1. wurtzite BeTe (P63mc, no. 186): HSE06 calculated minimum direct band gap 3.56 eV, calculated band gap with SOC 2.57 eV; vs lab value: BeTe (F-43m): smallest direct gap 4.1 eV (298 K); BeTe (zincblende, F-43m): band gap 2.7 eV
2. Sc3O4F (Cc, no. 9): HSE06 calculated band gap 5.70 eV
3. AlZnAsS (Pmn21, no. 31), Cu at the Zn position: r²SCAN, against HSE06's band edges copper acceptor binding energy relative to the top of the valence band 0.70 eV, deepest defect transition level, from the nearer of the VBM and CBM 0.70 eV
4. YSc2 (P6/mmm), (11-22) surface: r2SCAN work function φ 3.22 eV
5. CaLaMgPN4 (I-4): r2SCAN net spin moment 0.00 μB/atom
6. HgCoVTi (P4/nmm, no. 129): r2SCAN enthalpy of formation -0.11 eV/atom
7. Ba3CoC3N3 (P63/m, no. 176), H interstitial: the study of a defect (r²SCAN, against HSE06's band edges) mid-gap defect formation energy in the most favourable chemical-potential limit 0.51 eV
8. TlSi6 (P-3m1): r²SCAN+rVV10 cell volume per atom 21.6 Å³ per atom
9. FeAcO3 (R-3c, no. 167): HSE06 calculated band gap 3.72 eV
10. Gd4O9 (Cm, no. 8): r²SCAN+rVV10 enthalpy of formation -2.84 eV/atom
11. InPt4Ac (F-43m, no. 216): r2SCAN G 36 GPa, Young's modulus of elasticity 100 GPa
12. VP2O7 (P21, no. 4): r²SCAN+U G 42 GPa, Young's modulus of elasticity 105 GPa